Computed values

Q: What does HSE06 hybrid DFT give for LiAsO3 (C2/c)?
A: The theoretical lowest direct bandgap is 5.45 eV and the theoretical band gap including spin-orbit coupling is 5.31 eV.

Task: estimate the DFT (PBEsol) result for a (101) slab of chalcopyrite ZnGeSb₂.
Answer: specific surface energy 0.61 J m-2

Q: What does r2SCAN+rVV10 give for Tl2MnCl4 (I4/mmm)?
A: The ρ_calc is 5.24 g/cc, the energy above the lowest-energy combination of other phases is 16 meV/atom and the cohesive energy Ec is 3.34 eV per atom.

Task: estimate the r2SCAN meta-GGA result for Y₃AsO₇ (Cmcm, no. 63) (without spin polarization).
Answer: ρ_calc 5.53 g/cc and cohesive energy Ec 6.35 eV per atom

Q: What does r2SCAN meta-GGA give for Ag2MnSnS4 (I-4)?
A: The lowest optical phonon frequency at Γ is 31 cm-1.

Q: What does r2SCAN meta-GGA give for CaMg₄Au₂ (P4₂/mnm, no. 136)?
A: The resistivity–MFP product is 15.9 10⁻¹⁶ Ω m², the ρ × λ (best axis) is 12.0 10⁻¹⁶ Ω m², the (ρλ)_max (worst axis) is 19.1 10⁻¹⁶ Ω m² and the spin polarization P of the electric current (P < 0 for minority spin) is 0.00 %.

Q: What does r2SCAN meta-GGA give for a (001) slab of BaSr₂Ga₄ (Immm, no. 71)?
A: The WF is 2.50 eV.

In experiments on NbCoSn (F-43m), the thermal conductivity is 10.8 W/(m K) (polycrystal, 95% dense, 295 K, less the electrons' part, laser flash).
Task: estimate the HSE06 hybrid DFT result for half-Heusler NbCoSn (temperature: 300).
Answer: lattice thermal conductivity along the most conductive direction at room temperature from the Boltzmann transport equation with HSE06 23.90 W/(m K), isotropic average of κl at room temperature in the absence of isotopic disorder (HSE06 Boltzmann transport calculation) 24.59 W/(m K), relative contribution of four-phonon processes to the scattering of heat-carrying modes at room temperature, from the Boltzmann transport equation with HSE06 3.2 %, phonon mean free path at which the normalized cumulative κL reaches 0.5 (BTE with HSE06, T = 300 K) 56.6 nm, lattice thermal conductivity along the a axis at room temperature from the Boltzmann transport equation with HSE06 23.90 W/(m K) and HSE06 phonon thermal conductivity in the b direction at room temperature from Boltzmann transport theory 23.90 W/(m K)

Task: estimate the HSE06 hybrid DFT result for Pb2ZrTiO6 (I4mm).
Answer: valence band complexity factor Nv*K* from HSE06 2.2, HSE06 hole effective mass along the lightest direction 0.46 m0, largest eigenvalue of the HSE06 hole effective mass tensor 1.00 m0, minimum vertical separation between the two highest valence bands near the VBM (HSE06) 0.70 eV, assured hole complexity factor calculated with the HSE06 hybrid functional 2.2 and assured hole density-of-states effective mass (HSE06) 0.96 m0

Task: estimate the Boltzmann equation in r2SCAN+U result for MnFeGaO₄ (Imma, no. 74) (remark: without scattering by spins).
Answer: κ_lat anisotropy (most conductive over least conductive direction) at room temperature calculated with r2SCAN+U 1.05, smallest eigenvalue of the κ_lat tensor (r2SCAN+U, T = 300 K) 15.41 W/(m K) and directionally averaged κL at room temperature (BTE, r2SCAN+U) 15.64 W/(m K)

Q: What does r2SCAN, with independent particles give for Sc5P4S (I4/m)?
A: The film extinction coefficient at 365 nm is 1.89 and the n (film, λ = 365 nm) is 2.85.

Task: estimate the r2SCAN meta-GGA result for KHf₃Te₆ (C2/m, no. 12).
Answer: K0 19 GPa

In experiments on CaMgSi2O6 (C2/c), the thermal conductivity is 4.95 W/(m K) (diopside, 298 K).
Q: What does Slack's formula on r2SCAN's elastic constants give for diopside (calcium magnesium metasilicate) (C2/c, no. 15)?
A: The phonon thermal conductivity at room temperature (Slack model) is 11.6 W/(m K).

Experiment gives NaNbO3 (perovskite type) a density of 4.556 g/cm³ (X-ray cell volume).
Task: estimate the rev-vdW-DF2 result for ilmenite-type NaNbO3 (R-3).
Answer: ρ_calc 4.21 g/cc and energy above the lowest-energy combination of other phases -46 meV/atom

Task: estimate the r2SCAN, of the electrons alone, at long wavelengths result for lithium titanium silicate (P4/nmm, no. 129).
Answer: double refraction 0.055 and optical refractive index 1.827

Task: estimate the r2SCAN+rVV10 result for Zr₃Te₂ (I4/mmm, no. 139).
Answer: spin polarization P of the electric current (P < 0 for minority spin) 0.00 %, rms electron velocity at the Fermi level 4.81 10⁵ m/s, lowest plasma frequency ωp along any direction 1.17 eV, resistivity–MFP product 27.5 10⁻¹⁶ Ω m², ρ × λ (best axis) 19.4 10⁻¹⁶ Ω m² and (ρλ)_max (worst axis) 171.6 10⁻¹⁶ Ω m²

Q: What does r2SCAN meta-GGA give for Ag₄HgGe₂S₇ (Cc, no. 9)?
A: The K0 is 51 GPa.

Task: estimate the r2SCAN meta-GGA result for SrNdSi₄ (I-4m2, no. 119).
Answer: K0 72 GPa

Q: What does r2SCAN meta-GGA give for a (101) slab of Lu₄Ni₂C₅ (Pmm2, no. 25) (without spin polarization)?
A: The specific surface energy is 1.52 J m-2.

Q: What does r2SCAN+rVV10 give for CuGeAsTe (R3m)?
A: The theoretical E_gap is 0.00 eV.

Q: What does r2SCAN meta-GGA give for Th₂Co₆B (Fm-3m, no. 225)?
A: The magnetization M is 0.28 μ_B/atom.

Q: What does G0W0@r2SCAN give for ordered In₀.₅Al₀.₅Sb (P-4m2, no. 115) (start: r²SCAN, carriers: electrons)?
A: The smallest principal electron effective mass (G₀W₀) is 0.09 m0, the largest principal electron effective mass (G₀W₀) is 0.13 m0, the assured conduction-band density of states effective mass in the G0W0 approximation is 0.08 m0, the electron complexity factor (G0W0) is 1.1 and the assured electron complexity factor (G0W0) is 0.9.

Task: estimate the r2SCAN meta-GGA result for zinc blende Ge₀.₅Si₀.₅.
Answer: lattice thermal conductivity along the most conductive direction at room temperature (BTE, r2SCAN) 135.14 W/(m K)

Task: estimate the an optimally tuned hybrid (PBE-based) result for tetragonal yttrium pyrogermanate.
Answer: tuned short-range Fock exchange fraction α 29.2 % and spatial spread of the Wannier orbital on which the hybrid functional is tuned 1.04 Å²